crystal; symmetry; system; lab value; method; result
Ca3 Mg2 N2 O2; R-3m; temperature: 300, grain: 20; -; DFT-r2SCAN; "lattice thermal conductivity in its best direction at 300 K by the Boltzmann equation in r2SCAN 12.84 W/(m K); mean lattice thermal conductivity with one isotope of each element at 300 K by the Boltzmann equation in r2SCAN 12.05 W/(m K); share of the heat-carrying phonons' scattering that is by four-phonon collisions at 300 K by the Boltzmann equation in r2SCAN 9.4 %; free path beyond which half of the heat is carried at 300 K by the Boltzmann equation in r2SCAN 17.3 nm; lattice thermal conductivity along a at 300 K by the Boltzmann equation in r2SCAN 12.84 W/(m K); lattice thermal conductivity along b at 300 K by the Boltzmann equation in r2SCAN 12.84 W/(m K)"
O6 Ru1 Ta2; P42/mnm; -; -; r2SCAN, of the electrons alone, at long wavelengths; "birefringence 0.361; refractive index 2.835"
HfSnS3; Pnma; -; volume = 23.42 Å³/atom (diffraction); r2SCAN+rVV10; volume 23.7 Å³/atom
O2 Si1; P212121; -; O2 Si1 (phase not stated): band gap = 9.2 eV; DFT-HSE06; calculated band gap 7.50 eV